DFT results

rev-vdW-DF2 predicts that rutile VO2 (P42/mnm) (remark: has imaginary modes; open d shells are described poorly without a U) has a volume per atom of 9.8 A^3/atom. When it is measured, the volume is 9.77 Å³/atom (diffraction).
rev-vdW-DF2 predicts that NiB (#63) has a volume per atom of 8.0 A^3/atom. Measurements on it find a volume of 8.02 Å³/atom (diffraction).
GGA-PBEsol gives Ag (#225) a volume per atom of 16.6 A^3/atom. When it is measured, the volume is 17.05 Å³/atom (293 K, diffraction).
rev-vdW-DF2 gives Zr3P (P42/n) a volume per atom of 19.4 A^3/atom.
rev-vdW-DF2 gives NbP₂ (#12) a volume per atom of 16.0 A^3/atom.
rev-vdW-DF2 predicts that Nb₅N₆ (#193) has a volume per atom of 11.1 A^3/atom. In the lab, Nb5N6 (P63/mcm) shows a volume of 11.02 Å³/atom (diffraction).
rev-vdW-DF2 predicts that θ-CuAl₂ (#140) has a volume per atom of 14.8 A^3/atom. In experiments on it, the volume is 14.96 Å³/atom (diffraction).
rev-vdW-DF2 gives FeSi-type PdAl a volume per atom of 14.6 A^3/atom.
rev-vdW-DF2 gives ζ-Fe2N-type V₂C a volume per atom of 10.8 A^3/atom. When V2C (Pbcn) is measured, the volume is 10.99 Å³/atom (diffraction).
rev-vdW-DF2 gives A15 Mo₃Al (#223) a volume per atom of 15.2 A^3/atom.